DFT results

According to r2SCAN, LiAlF4 [C2/c] (remark: without LO-TO splitting) has a highest Γ-point phonon frequency of 694 cm⁻¹. According to r²SCAN+rVV10, sodium sulfate [P-3m1] (remark: without LO-TO splitting) has a highest Γ-point phonon frequency of 1239 cm⁻¹. Experimentally, Na2SO4 (thenardite, Fddd) has a highest zone-centre phonon of 1154 cm⁻¹ (Raman spectroscopy). At the r2SCAN level, PtSnSe [R3] (remark: without LO-TO splitting) shows a highest Γ-point phonon frequency of 216 cm⁻¹. At the r2SCAN level, Na2ThTi3O9 [Pnma] (remark: without LO-TO splitting) shows a highest Γ-point phonon frequency of 897 cm⁻¹. At the r2SCAN level, LuYCu2S4 [P3m1] (remark: without LO-TO splitting) shows a highest Γ-point phonon frequency of 363 cm⁻¹. At the r2SCAN level, RbBe2F5 [C2] (remark: without LO-TO splitting) shows a highest Γ-point phonon frequency of 968 cm⁻¹. According to r2SCAN, NaZnP [P4/nmm] (remark: without LO-TO splitting) has a highest Γ-point phonon frequency of 301 cm⁻¹. According to r2SCAN, BeB2Se4 [P42/m] (remark: without LO-TO splitting) has a highest Γ-point phonon frequency of 841 cm⁻¹.